CaMgScGe2 (Cmmm, no. 65) by PET-OMat-S (machine-learned potential) -> ΔHf -0.59 eV atom⁻¹
orthorhombic MgSiN2(100), film thickness 13.3 Å by PW91 (remark: doubtful: it includes the strain energy of another functional's geometry) -> surface energy per unit area 1.87 J/m²
hexagonal close-packed Y(11-20), film thickness 10.8 Å by GGA-PBEsol -> electronic density of states near the Fermi level (within about 0.2 eV) 1.939 states/eV per atom
CoCu3 (Fm-3m) by r²SCAN -> electronic density of states near the Fermi level (within about 0.2 eV) 0.440 states/eV per atom, Fermi-surface average of vF 7.560 10⁵ m/s, spin polarisation in the vicinity of the Fermi level -33.00 %, maximum site-projected spin moment 1.917 Bohr magnetons
HfTa2C3 (I4/mmm, no. 139), Mn replacing Hf (Mn_Hf), 1/5 substitution by GGA-PBEsol -> substitution energy 3.40 eV
CuCrSe2 (R3m), neutral Se vacancy (6-fold site), 28-atom cell by GGA-PBE -> electronic density of states near the Fermi level (within about 0.4 eV) 0.165 states/eV per atom, spin polarisation in the vicinity of the Fermi level 88.75 %, net spin magnetic moment per cell 21 Bohr magnetons, maximum site-projected spin moment 3.182 Bohr magnetons
In2CS (P3m1, no. 156) by GGA-PBEsol (remark: doubtful) -> C44 19.99 GPa, Poisson's ratio νH in the Hill approximation 0.320, longitudinal wave velocity of the polycrystalline aggregate 4.576 km s⁻¹, polycrystalline transverse sound velocity 2.354 km s⁻¹, Debye temperature from elastic constants 286.9 K
gamma′-TaCo3(111), film thickness 8.3 Å by GGA-PBEsol -> surface energy per unit area 3.12 J/m²
Rb2NaAgTi2O6 (C2, no. 5) by LDA -> computed band gap 2.26 eV
half-Heusler TiPtSn (F-43m, no. 216) by MACE-MPA-0 (machine-learned potential) -> mean atomic volume 20.1 Å³ per atom; vs experiment: volume 19.48 Å³/atom (diffraction)
LiMg2Sn(010) (Cm, no. 8), film thickness 8.3 Å by LDA -> average nearest-neighbor distance 2.867 Å, film thickness (nucleus to nucleus) 8.247 Å, minimum atomic pair distance r_min 2.561 Å
HfCuGe(001) (I4/mmm, no. 139), film thickness 6.7 Å by PET-OMat-S (machine-learned potential) -> surface energy per unit area 1.53 J/m²